RPBE+D4 run on Mg₂ZnO₃ [P3̄m1, no. 164] finished: static dielectric constant = 15.0
DFT-PBE run on α-aluminum oxide, -3.6% biaxial strain in the (0001) plane finished: static dielectric constant = 9.5 [experiment: unstrained Al2O3 (α, R-3c): static permittivity 10 (ceramic)]
DFT-PBEsol run on GaSc₃N₄ [P6̄m2, no. 187] finished: static dielectric constant = 35.7
DFT-PBE run on YScInN3 [I4mm] (remark: doubtful) finished: static dielectric constant = 121.8
DFT-PBE run on cubic gallium phosphide finished: static dielectric constant = 12.9 [experiment: static permittivity 11.1 (cubic)]
PBE+D3 run on B1 lithium hydride finished: static dielectric constant = 13.3 [experiment: static permittivity 13.2 (298 K, lithium-6 isotope)]
PBE+D3(BJ) run on Janus SnSSe [P3m1] (remark: doubtful) finished: static dielectric constant = 18.3
DFT-PBE run on PbSb2O6-type strontium metaantimonate [P3̄1m, no. 162], -1.5% biaxial strain in the (0001) plane finished: static dielectric constant = 9.2
DFT-PBE run on KAg₃Li₄S₄ [P4̄3m, no. 215] (remark: doubtful) finished: static dielectric constant = 22.8
DFT-PBE run on ZrO₂ (zirconium dioxide) [P4₂/nmc, no. 137] finished: static dielectric constant = 92.2 [experiment: static permittivity 26 (tetragonal, ceramic, 298 K, at 100 kHz)]
DFT-PBE run on layered hexagonal scandium nitride (remark: doubtful) finished: static dielectric constant = 34.9 [experiment: ScN (Fm-3m): static permittivity 29.5 (film, spectroscopic ellipsometry)]
DFT-PBE run on Si2N2O [Cmc21], -2.4% uniaxial strain along [010] finished: static dielectric constant = 6.2 [experiment: unstrained Si2N2O (Cmc21): static permittivity 4.8 (ceramic, at 10 GHz)]
PBE+D3(BJ) run on AlScO₃ [P3m1, no. 156] finished: static dielectric constant = 11.7
DFT-PBE run on LiNbO3 [R3m] finished: static dielectric constant = 23.7 [experiment: LiNbO3 (R3c): static permittivity 28 (single crystal, 298 K, component along modulating field)]
DFT-PBE run on β-silver iodide finished: static dielectric constant = 7.3 [experiment: static permittivity 7 (β, wurtzite)]
PBE+D3(BJ) run on alpha-cesium chloride finished: static dielectric constant = 8.3 [experiment: static permittivity 7.2 (table mostly at 300 K)]
DFT (LDA) run on chalcopyrite silver aluminum telluride, +3% uniaxial strain along [100] (remark: doubtful) finished: static dielectric constant = 11.0
DFT-PBEsol run on NaCO2 [P21/c], -0.5% uniaxial strain along [010] finished: static dielectric constant = 5.7
DFT (LDA) run on MgTe (magnesium telluride) [F4̄3m, no. 216] finished: static dielectric constant = 7.8 [experiment: MgTe (β, wurtzite, P63mc): static permittivity 6.1]
DFT-PBEsol run on PbF2 [Fm-3m] finished: static dielectric constant = 27.4 [experiment: static permittivity 29 (fluorite, single crystal, 298 K)]
DFT-PBE run on 2H-YCuO₂, at 3 GPa finished: static dielectric constant = 10.8
DFT-PBEsol run on periclase (magnesium oxide), +3% biaxial strain in the (001) plane finished: static dielectric constant = 12.6 [experiment: unstrained MgO (cubic, Fm-3m): static permittivity 10]
DFT (r2SCAN) run on HfSnO₄ [Pmma, no. 51] finished: static dielectric constant = 6.4
DFT-PBEsol run on Sn₃SiO₈ [R3̄, no. 148] finished: static dielectric constant = 26.9